DFT results

Compound; Symmetry; System; Theory; Remark; Result; experiment
indium monobismuthide (InBi); P4/nmm; (100)-oriented surface, 9.8 Å thick film; PBE; doubtful; DOS within ~0.2 eV of EF 0.399 states/eV per atom; -
tantalum(IV) telluride (TaTe2); P6_3/mmc; free-standing 2D crystal, 2-layer; rSCAN; -; DOS within ~0.2 eV of EF 0.849 states/eV per atom; -
iron monoselenide (FeSe); P4/nmm; -; LDA; doubtful; "DOS within ~0.2 eV of EF 0.732 states/eV per atom; mean Fermi speed 2.523 10⁵ m/s"; -
aluminium diboride (AlB2); P6/mmm; (11-20)-oriented surface, 7.5 Å thick film; LDA; -; DOS within ~0.2 eV of EF 0.176 states/eV per atom; -
Li2CdSnGe2; R3m; -; PBEsol; -; DOS within ~0.2 eV of EF 0.172 states/eV per atom; -
ordered Zr0.5Ti0.5N (110) surface; P4/mmm; 11.0 Å thick film; WC; -; DOS within ~0.2 eV of EF 0.415 states/eV per atom; -
MoGeC2; P3m1; (11-20) surface, 8.0 Å film; r2SCAN; -; DOS within ~0.2 eV of EF 0.290 states/eV per atom; -
FeAl; -; (110) film, about 8 Å thick, with Ti for the outermost Al; PBEsol; -; "DOS within ~0.2 eV of EF 1.044 states/eV per atom; spin polarization ratio near the Fermi energy -18.44 %; maximum spin magnetic moment on a single atom 1.225 Bohr magnetons"; -
ordered Zr0.4Ti0.6N (100) surface; C2/m; 9.0 Å thick film; PBE; -; DOS within ~0.2 eV of EF 0.524 states/eV per atom; -
NaCl-type indium monophosphide (001) surface; -; 10.9 Å thick film; PBE; doubtful; DOS within ~0.2 eV of EF 0.499 states/eV per atom; -
L12 Pd3Fe; Pm-3m; -; revPBE; -; "DOS within ~0.2 eV of EF 0.771 states/eV per atom; mean Fermi speed 3.211 10⁵ m/s; spin polarization ratio near the Fermi energy -46.59 %; maximum spin magnetic moment on a single atom 3.384 Bohr magnetons"; ordered moment = 3 μB (for Fe, neutron diffraction)
TiGeSi; -; (010) film, about 9 Å thick (on the ordered crystal's own axes); r2SCAN; -; DOS within ~0.2 eV of EF 0.688 states/eV per atom; -
ordered In0.25Al0.75; -; thin film exposing the (0001) face, ca. 8 Å thick; PBE; doubtful; DOS within ~0.2 eV of EF 0.536 states/eV per atom; -
Ta3Ge4Si2 (001) surface; C222; 13.3 Å thick film; r2SCAN; -; DOS within ~0.2 eV of EF 0.616 states/eV per atom; -
Ti2Ga (10-10) surface; P6_3/mmc; 7.8 Å thick film; PBEsol; -; DOS within ~0.2 eV of EF 1.607 states/eV per atom; -
TiS; -; (10-10) film, about 8 Å thick; revPBE; -; DOS within ~0.2 eV of EF 1.175 states/eV per atom; -
RuNi; R-3m; -; PBEsol; -; DOS within ~0.2 eV of EF 1.429 states/eV per atom; -
NbW2 (100) surface; Fmmm; 6.4 Å thick film; r2SCAN; -; DOS within ~0.2 eV of EF 1.107 states/eV per atom; -
CaSr3; -; (111) film, about 14 Å thick; r2SCAN; doubtful; DOS within ~0.2 eV of EF 1.260 states/eV per atom; -
Ag; Fm-3m; (111) surface, 4.8 Å film; RPBE; -; DOS within ~0.2 eV of EF 0.300 states/eV per atom; -
IrMoO5 (010) surface; Amm2; 9.8 Å thick film; revPBE; -; DOS within ~0.2 eV of EF 0.313 states/eV per atom; -
ordered W0.5Mo0.5N (10-10) surface; P-3m1; 4.9 Å thick film; PBEsol; doubtful; DOS within ~0.2 eV of EF 0.446 states/eV per atom; -
HfCu; Pm-3m; -; PW91; -; "DOS within ~0.2 eV of EF 1.509 states/eV per atom; mean Fermi speed 2.491 10⁵ m/s"; -
BaNiS2 (100) surface; P4/nmm; 6.5 Å thick film; PBE; doubtful; DOS within ~0.2 eV of EF 0.800 states/eV per atom; -
Mg; -; (10-11) film, about 11 Å thick, with Zn for the outermost Mg; PBE; -; DOS within ~0.2 eV of EF 0.484 states/eV per atom; -
aluminium (Al); -; thin film exposing the (0001) face, ca. 12 Å thick; r2SCAN; doubtful; DOS within ~0.2 eV of EF 0.458 states/eV per atom; -
ordered Mg0.5Cd0.5Ag; Fm-3m; -; r2SCAN; -; "DOS within ~0.2 eV of EF 0.249 states/eV per atom; mean Fermi speed 14.40 10⁵ m/s"; -
TaWN2; P-6m2; (11-20) surface, 8.7 Å film; r²SCAN+SOC; -; DOS within ~0.2 eV of EF 0.333 states/eV per atom; -
omega-phase titanium (11-20) surface; -; 4.5 Å thick film; PBEsol; -; DOS within ~0.2 eV of EF 2.220 states/eV per atom; -
FeNiSi2 (010) surface; Pmn2_1; 15.9 Å thick film; LDA; doubtful; DOS within ~0.2 eV of EF 0.623 states/eV per atom; -
nickel monosilicide (NiSi); Pmmn; (001)-oriented surface, 18.7 Å thick film; LDA; -; DOS within ~0.2 eV of EF 0.358 states/eV per atom; -
Heusler LiAg2In (110) surface; -; 9.4 Å thick film; r2SCAN; -; DOS within ~0.2 eV of EF 0.310 states/eV per atom; -